DFT results

tetragonal thallium monoselenide (space group I4/mcm, No. 140), lattice parameters and atomic positions from r2SCAN+rVV10 by evGW0 => computed electronic band gap 0.81 eV [expt.: band gap = 0.74 eV (298 K)]
ZrCl4 (space group P2/c) by r2SCAN meta-GGA => V/N 29.5 A^3/atom [expt.: volume = 27.82 Å³/atom (diffraction)]
antifluorite lithium selenide by HSE06 hybrid DFT => computed E$_{g}$ (direct) 4.37 eV
titanium silicon carbide MAX phase by HSEsol => bulk modulus B$_{0}$ 214 GPa [expt.: bulk modulus = 190 GPa]
niobium triselenide (space group P2$_{1}$/m, No. 11) by optB88-vdW => V/N 22.2 A^3/atom [expt.: volume = 21.24 Å³/atom (diffraction)]
α-tin selenide (space group Pnma, No. 62) by B3LYP => ε$_{inf}$ 8.16 [expt.: electronic permittivity = 16 (single crystal, along c, 295 K, far-infrared reflectance)]
β-gallium(II) sulfide by DFT-LDA => V/N 20.6 A^3/atom [expt.: volume = 21.57 Å³/atom (diffraction)]
tetragonal tungsten disilicide by r2SCAN+D4 => V/N 13.3 A^3/atom [expt.: volume = 13.48 Å³/atom (diffraction)]